According to r2SCAN-L, α-Cs3Sb2Cl9 (space group P321) has an average volume per atom of 33.3 Å³ per atom. In experiments on it, the volume is 33.68 Å³/atom (diffraction).
According to r2SCAN-L, hexagonal ZrCl3 (space group P63/mcm) has an average volume per atom of 27.6 Å³ per atom. Experimentally, ZrCl3 (C2/m) has a volume of 40.84 Å³/atom (diffraction).
At the optB86b-vdW level, AgNbO3 (space group Pbcm) shows an average volume per atom of 12.2 Å³ per atom. In the lab, AgNbO3 (Pbcm) shows a volume of 12.15 Å³/atom (292 K, diffraction).
At the rVV10 level, alpha-NaVO3 shows an average volume per atom of 14.0 Å³ per atom. Experimentally, NaVO3 (Cc) has a volume of 13.74 Å³/atom (diffraction).
According to rev-vdW-DF2, Tb4GaSbS9 (space group Aea2) has an average volume per atom of 21.8 Å³ per atom. In the lab, it shows a volume of 21.94 Å³/atom (293 K, diffraction).
According to BEEF-vdW, hP12-WB2 has an average volume per atom of 9.2 Å³ per atom. Experimentally, it has a volume of 8.91 Å³/atom (diffraction).
According to r2SCAN+D3, β-Ge3N4 (space group P63/m) has an average volume per atom of 12.2 Å³ per atom.
At the HSE06+D3 level, bixbyite Dy2O3 shows an average volume per atom of 14.5 Å³ per atom. Experiment gives it a volume of 15.01 Å³/atom (diffraction).
According to LDA, NaCl-type CsF has an average volume per atom of 24.5 Å³ per atom. Experimentally, CsF (Fm-3m) has a volume of 27.11 Å³/atom (diffraction).
According to r2SCAN+rVV10, mixed-valence perovskite CsAuBr3 has an average volume per atom of 33.2 Å³ per atom.
At the RPBE level, Magnéli phase V4O7 shows an average volume per atom of 10.5 Å³ per atom. Measurements on it find a volume of 9.82 Å³/atom (diffraction).
At the optB88-vdW level, CoP (space group Pnma) shows an average volume per atom of 11.6 Å³ per atom. When CoP (Pnma) is measured, the volume is 11.66 Å³/atom (diffraction).
According to RPBE, tetragonal CsO2 (space group I4/mmm) has an average volume per atom of 27.6 Å³ per atom. Measurements on it find a volume of 24.55 Å³/atom (diffraction).
At the revTPSS level, fluorite UO2 shows an average volume per atom of 13.0 Å³ per atom. Experiment gives UO2 (Fm-3m) a volume of 13.63 Å³/atom (diffraction).
At the revTPSS level, alpha-MnS (space group Fm-3m) shows an average volume per atom of 16.8 Å³ per atom. Experimentally, it has a volume of 17.82 Å³/atom (diffraction).
At the PBE+U level, spinel CdCr2S4 (space group Fd-3m) shows an average volume per atom of 20.0 Å³ per atom. Experimentally, CdCr2S4 (Fd-3m) has a volume of 19.05 Å³/atom (diffraction).
At the r2SCANh level, cubic GaV4Se8 shows an average volume per atom of 21.2 Å³ per atom. Measurements on it find a volume of 20.02 Å³/atom (diffraction).
According to PBE+D3, lawrencite (FeCl2) (space group R-3m) (remark: D3 may have made this false) has an average volume per atom of 20.6 Å³ per atom. In the lab, it shows a volume of 21.91 Å³/atom (diffraction).
At the HSE06+D3 level, trigonal MgBr2 (space group P-3m1) shows an average volume per atom of 25.5 Å³ per atom.
At the MS2 level, Heusler Pd2HfAl (space group Fm-3m) shows an average volume per atom of 16.0 Å³ per atom.
According to revPBE, tetragonal RhSn2 (space group I4/mcm) has an average volume per atom of 20.6 Å³ per atom. Experimentally, it has a volume of 19.37 Å³/atom (diffraction).
At the AM05 level, Ru2Ge3 (space group P-4c2) shows an average volume per atom of 15.0 Å³ per atom. In experiments on it, the volume is 14.76 Å³/atom (diffraction).
According to HSE06, trirutile MgTa2O6 has an average volume per atom of 11.4 Å³ per atom. As measured, MgTa2O6 (P42/mnm) has a volume of 11.38 Å³/atom (diffraction).
At the PBE level, tetragonal Li2PbGeS4 (space group I-42m) shows an average volume per atom of 21.4 Å³ per atom.